In experiments on Mo3 Ni2 O8 (P63mc), the band gap is 1.7 eV (polar hexagonal A2Mo3O8 (kamiokite type), single crystal, optical transmittance). At the MS2 level, Mo3 Ni2 O8 (P63mc, No. 186) shows a calculated band gap of 1.27 eV.

Measurements on Mn1 Ni1 (CuAu type, P4/mmm) find an ordered moment of 3.8 μB (for Mn, 0 K). According to HSE06+D3, Mn1 Ni1 (P4/mmm, No. 123) (remark: D3 may have made this false) has a spin moment of manganese of 3.96 μB and a spin moment of nickel of 1.12 μB.

Experiment gives LiCl (Fm-3m) an electronic permittivity of 2.78. At the revPBE level, rock-salt LiCl (Fm-3m, No. 225) shows an optical dielectric constant of 2.83.

When Al1 Fe1 (Pm-3m) is measured, a = 2.91 Å (B2). According to optB88-vdW, Al1 Fe1 (Pm-3m, No. 221) has a unit cell dimension a of 2.866 angstrom.

Experimentally, YbAs (Fm-3m) has an ordered moment of 0.85 μB (rock salt, for Yb, earlier experiment). At the PBE0 level, rock-salt YbAs shows a spin moment of ytterbium of 0.00 μB.

In the lab, Ge1 Li2 O3 (Cmc21) shows a volume of 10.66 Å³/atom (diffraction). According to r2SCAN meta-GGA, Ge1 Li2 O3 (Cmc21, No. 36) has a mean atomic volume of 10.6 Å^3/atom.

According to HSE06+D3, Ba3 Cr2 O8 (R-3m, No. 166) (remark: in its own antiferromagnetic order) has a net magnetization of 0.00 Bohr magnetons per atom.

As measured, SnSe (Pnma) has a shear modulus of 16 GPa (α), a Young's modulus of 26.4 GPa (ultrasonic pulse echo) and a Poisson's ratio of 0.37 (ultrasonic pulse echo). At the vdW-DF3-opt2 level, alpha-SnSe (Pnma, No. 62) shows a polycrystalline shear modulus G of 19.6 GPa, an isotropic Young's modulus of 48.7 GPa, an isotropic Poisson's ratio of 0.245, a C11 of 63.5 GPa, a C12 of 11.7 GPa and a C13 of 14.9 GPa.

According to r2SCAN, corrected for spin-orbit coupling, TiAu2 (I4/mmm) has a formation energy from the elements of -0.52 eV per atom.

Experiment gives MnPtGa (P63/mmc) a volume of 15.08 Å³/atom (diffraction). At the BLYP level, Ni2In-type MnPtGa shows a mean atomic volume of 16.0 Å^3/atom.

Experiment gives PdS (P42/m) a band gap of 1.6 eV. At the DFT (PBE) level, vysotskite (PdS) shows a calculated band gap of 0.00 eV.

In the lab, Fe3 Y1 (R-3m) shows an ordered moment of 1.77 μB (polycrystal, for Fe, 2 K, mean over Fe sites). At the LAK level, Fe3 Y1 (R-3m, No. 166) shows a spin moment of yttrium of 0.65 μB and a spin moment of iron of 2.99 μB.